According to DFT-HSE06, monoclinic Hf₃ZrS₆Se₂ in Pm, monoclinic (+4.5% (001) biaxial strain) has a calculated minimum vertical band gap of 1.575 eV.
According to HSE06@PBE, HfSi3O8 in C2 (at 9 GPa) has a calculated minimum vertical band gap of 6.185 eV.
At the DFT-r2SCAN level, tetragonal LaTaO₄ in P-4m2, tetragonal (lattice fixed to that of YTaO₄) shows a calculated minimum vertical band gap of 2.265 eV.
According to PBE0@PBE, trigonal In₃GaS₄ in P3m1, trigonal (lattice fixed to that of In₃GaSe₄) has a calculated minimum vertical band gap of 1.772 eV.
At the HSE06@PBE level, trigonal GaAl₂As₃ in P3m1, trigonal (+1.5% (0001) biaxial strain) shows a calculated minimum vertical band gap of 1.548 eV.
According to PBE0@PBE, tetragonal Au₂WS₄ in P-42m, tetragonal (uniaxial strain ∥ [110]: -1.5%) has a calculated minimum vertical band gap of 2.346 eV.
At the DFT-HSE06 level, SiGeO4 in P21 (+1.5% biaxial strain in the (001) plane) shows a calculated minimum vertical band gap of 6.196 eV.
According to PBE0@PBE, tetragonal Zn₂SSe in P-4m2, tetragonal has a calculated minimum vertical band gap of 3.490 eV.
Experimentally, BaSrTi2O6 (alloy, Pm-3m) has a smallest direct gap of 3.96 eV (film, optical transmittance). According to PBE+U, tetragonal BaSrTi₂O₆ in P4/mmm, tetragonal has a calculated minimum vertical band gap of 2.312 eV.
When PbSnO3 (Fd-3m) is measured, the band gap is 2.8 eV (powder, UV-vis diffuse reflectance). According to DFT (LDA), tetragonal PbSnO₃ in P4mm, tetragonal has a calculated minimum vertical band gap of 2.090 eV.
At the HSE06@PBE level, a two-dimensional structure of Ga₂SeS shows a calculated minimum vertical band gap of 2.979 eV.
Experiment gives ZnS (β, F-43m) a band gap of 3.6 eV (0 K). At the TPSS level, 15R-ZnS (R3m configuration 2 prior to optimization) shows a calculated minimum vertical band gap of 2.236 eV.
According to HSE06@PBE, orthorhombic SnGeO₄ in Pmn2₁, orthorhombic has a calculated minimum vertical band gap of 2.363 eV.
Experiment gives CsGeI3 (R3m) a band gap of 1.6 eV. According to PBEsol+D3(BJ), cubic perovskite CsGeI₃ (remark: doubtful: the gap is so narrow that the bands may be crossed or inverted) has a calculated minimum vertical band gap of 0.079 eV.
According to HSE03, tetragonal PbGeTi₂O₆ in I4mm, tetragonal has a calculated minimum vertical band gap of 3.671 eV.
According to HSEsol, In3AlN4 in P3m1 has a calculated minimum vertical band gap of 1.213 eV.
At the DFT-HSE06 level, trigonal MgCdZn₂O₄ in P3m1, trigonal shows a calculated minimum vertical band gap of 2.015 eV.
According to DFT-PBEsol, rhombohedral Zr₃Si₃N₈ in R3, rhombohedral has a calculated minimum vertical band gap of 2.423 eV.
According to DFT (LDA), tetragonal Tl₂Ge₂Cl₃Br₃ in P-4m2, tetragonal has a calculated minimum vertical band gap of 0.251 eV.
According to HSE06@PBE, tetragonal Zr₂GeSiO₈ in I-4, tetragonal has a calculated minimum vertical band gap of 6.257 eV.
At the HSE06@PBE level, trigonal GaAlN₂ in P3m1, trigonal shows a calculated minimum vertical band gap of 3.749 eV.
According to DFT-PBEsol, monoclinic LuScSi₂S₇ in C2, monoclinic (P = 8 GPa) has a calculated minimum vertical band gap of 1.480 eV.
At the DFT-PBEsol level, monoclinic SnGe₃Te₄ in C2/m, monoclinic (remark: doubtful: the gap is so narrow that the bands may be crossed or inverted) shows a calculated minimum vertical band gap of 0.189 eV.
At the DFT-HSE06 level, trigonal MgCd₂Zn₃O₆ in P3m1, trigonal shows a calculated minimum vertical band gap of 1.437 eV.